* WC-type MoN (P$\bar{6}$m2, #187), +1.5% biaxial strain in the (0001) plane: PET-OMat-S (machine-learned potential) volume 10.3 Å³/atom [measured: unstrained MoN (P63mc): volume = 10.01 Å³/atom (diffraction)]
* ScCu$_{2}$InO$_{4}$ (P$\bar{3}$m1, #164), -1% uniaxial strain along [1-100]: GLLB-SC (remark: doubtful: the k-points may have missed a band edge, or a crossing of bands) harmonic mean of the directional hole effective masses 3.602 m_0
* Sr$_{2}$Zn$_{3}$O$_{5}$ (Immm, #71), at 4 GPa: GGA-PBE volume 13.0 Å³/atom
* Zn$_{2}$SSe (P3m1, #156): GW (G0W0 from PBEsol) computed E$_{gap}$ 2.61 eV
* cubic Laves phase HfV$_{2}$: GGA-PBE density 9.452 g/cm3, average nearest-neighbor distance 2.741 angstrom, lattice parameter along the a axis 7.331 angstrom, ⟨d$_{NN}$⟩ (Hf site, 16-fold coordination) 3.073 angstrom [measured: density = 9.3 g/cm³ (Laves C15), a = 7.412 Å (diffraction)]
* MgZnGeSe$_{4}$ (C2/m, #12): GGA-PBE density 4.644 g/cm3, average nearest-neighbor distance 2.479 angstrom, lattice parameter along the a axis 13.36 angstrom, b-axis length 7.451 angstrom, length of lattice vector c 6.974 angstrom, angle β between the conventional lattice vectors a and c 99.97 degrees
* GaAlSb$_{2}$ (R3m, #160): GGA-PBE lattice parameter along the a axis 4.403 angstrom, length of lattice vector c 21.56 angstrom, density 4.683 g/cm3, average nearest-neighbor distance 2.695 angstrom
* GaAlNAs (Pmm2, #25): GGA-PBE heat of formation -0.33 eV per atom
* TiVCN (R3m, #160): r²SCAN heat of formation -1.23 eV per atom
* hcp Ta (P6$_{3}$/mmc, #194): DFT-LDA electronic density of states near the Fermi level (within about 0.2 eV) 1.222 states/eV per atom, average v$_{F}$ 5.143 10⁵ m/s
* Ba2Mn2Sb2O (P63/mmc): GGA-PBEsol volume 26.2 Å³/atom [measured: volume = 27.50 Å³/atom (diffraction)]
* HfZrO4 (P21): GGA-PBEsol density 8.059 g/cm3, average nearest-neighbor distance 2.075 angstrom, lattice parameter along the a axis 5.103 angstrom, b-axis length 5.187 angstrom, length of lattice vector c 5.269 angstrom, angle β between the conventional lattice vectors a and c 99.58 degrees
* Ni$_{2}$AuAg (C2/m, #12), spins alternating (001) planes: GGA-PBE electronic density of states near the Fermi level (within about 0.4 eV) 1.176 states/eV per atom, largest local magnetic moment (spin contribution) 0.000 μ_B, total energy relative to the FM-initialised calculation 8.44 meV per Ni atom
* CuCl2, sheet, -3% uniaxial strain in its plane, at right angles to a shortest lattice vector: PBEsol+U (remark: doubtful: it relaxed to a cell whose proportions differ from the given one's by over 8%) EA 6.05 eV
* cubic PbTiO3 (Pm-3m): DFT-LDA volume 11.8 Å³/atom [measured: PbTiO3 (P4mm): volume = 12.62 Å³/atom (298 K, diffraction)]
* PbTi$_{2}$SnO$_{6}$ (P4/mmm, #123): r²SCAN computed E$_{gap}$ 1.26 eV
* MnAl2TiO6 (R3): GGA-PBEsol (remark: doubtful) electron effective mass m* 3.13 m_0
* Ti$_{2}$VCu$_{3}$ (P3m1, #156): DFT-LDA lattice parameter along the a axis 2.572 angstrom, length of lattice vector c 13.31 angstrom, density 7.350 g/cm3, average nearest-neighbor distance 2.552 angstrom, minimum first-shell coordination distance d$_{min}$ of Ti 2.572 angstrom, largest Ti–ligand distance in the first coordination shell 2.820 angstrom
* Zr$_{9}$WMn$_{3}$Ni (P6$_{3}$/mmc, #194): GGA-PBE net spin moment 0.00 Bohr magnetons per atom
* ScN (P6$_{3}$mc, #186), on the lattice of GaN: r2SCAN+rVV10 computed minimum vertical band gap 3.419 eV [measured: unstrained ScN (rock-salt, Fm-3m): smallest direct gap = 2.1 eV]
* BaMnGe (P4/nmm, #129), -2.4% biaxial strain in the (001) plane: CHGNet 0.3.0 (machine-learned potential) volume 30.0 Å³/atom [measured: unstrained BaMnGe (P4/nmm): volume = 26.73 Å³/atom (diffraction)]
* MgHgCu (Imma): PW91 electronic density of states near the Fermi level (within about 0.2 eV) 0.313 states/eV per atom
* KCu$_{4}$In$_{6}$ (P$\bar{6}$m2, #187): DFT-LDA volume 19.4 Å³/atom
* Si (C2/m, #12), +1.6% biaxial strain in the (001) plane, other dimensions held: GFN1-xTB (tight binding) lowest ω$_{opt}$(Γ) (< 0 if imaginary) 93.03 cm-1
* In$_{8}$GeSiO$_{16}$ (P$\bar{1}$, #2): GGA-PBE (remark: doubtful) harmonic mean of the directional hole effective masses 5.001 m_0
* SnCuO$_{2}$, 2D sheet, -1.2% uniaxial strain in its plane, at right angles to a shortest lattice vector: revPBE+D3(BJ)+U (remark: doubtful) WF 5.06 eV
* Ga$_{3}$AlP$_{2}$As$_{2}$ (Amm2, #38), +1.2% uniaxial strain along [010]: r²SCAN (remark: doubtful: it includes the strain energy of another functional's geometry) strain energy 2.802 meV atom⁻¹
* HfTi$_{3}$Si$_{3}$Ge (Pm, #6), +2% uniaxial strain along [001]: PET-OMAD-S (machine-learned potential) volume 15.5 Å³/atom
* PbTaNb$_{2}$O$_{6}$ (Amm2, #38): RPBE computed E$_{gap}$ 0.00 eV
* Mo$_{4}$As$_{3}$P (C2, #5), +1% biaxial strain in the (100) plane: DFT-LDA largest Mo–ligand distance in the first coordination shell 2.567 angstrom, lattice strain Δd/d$_{0}$ of the (100) planes -0.564 %
* β-quartz SiO$_{2}$, -1% biaxial strain in the (0001) plane: BKS (force field) strain energy 1.359 meV atom⁻¹, mean in-plane normal stress in the tension-positive convention -1.577 GPa
* GaTe, 2D sheet: revTPSS electron effective mass m* 0.27 m_0